First-principles data

formula  space group  method  remark  result  expt.
EuAuSb  P63/mmc  r2SCAN+D4  -  formation energy -0.99 eV per atom  -
K2Mg(CO3)2  R-3m  LAK  -  elastic constant C33 74.5 GPa; elastic constant C44 11.1 GPa; elastic constant C66 65.5 GPa  -
1T-TiSe2  -  rVV10  -  lattice constant a 3.586 Å; lattice constant c 6.075 Å  a = 3.54 Å (CdI2 type)
MoOCl2  C2/m  PBE0  -  spin moment of Mo 0.76 μB  -
CsSnI3  Pnma  r²SCAN  it relaxed far from the starting structure  formation energy -1.07 eV per atom  -
LiCu3TiS4  P-43m  optB86b-vdW  -  computed least direct gap 1.94 eV  -
3R-CuGaO2  -  PBEsol  -  highest phonon at Γ with LO-TO splitting 736 cm⁻¹  -
RbCu2VS4  Ama2  BEEF-vdW  -  lattice constant a 7.570 Å; lattice constant b 18.793 Å; lattice constant c 5.476 Å  a = 7.382, b = 18.187, c = 5.413 Å (293 K, diffraction, on the paper's own axes)
w-AlN  -  r2SCAN+D4  -  highest phonon at Γ with LO-TO splitting 932 cm⁻¹  zone-centre LO phonon = 890 cm⁻¹ (hexagonal, single crystal, A1, infrared spectroscopy)
L12 Pd3Pb  -  r2SCAN-L  -  lattice constant a 4.108 Å  a = 4.024 Å (cubic (fcc))
BaTm2ZnO5  Pnma  PBE0  4f levels left out  computed least direct gap 5.48 eV  -
HoAu2  I4/mmm  r2SCAN+rVV10  -  lattice constant a 3.674 Å; lattice constant c 8.923 Å  a = 3.676, c = 8.934 Å (CaC2 type)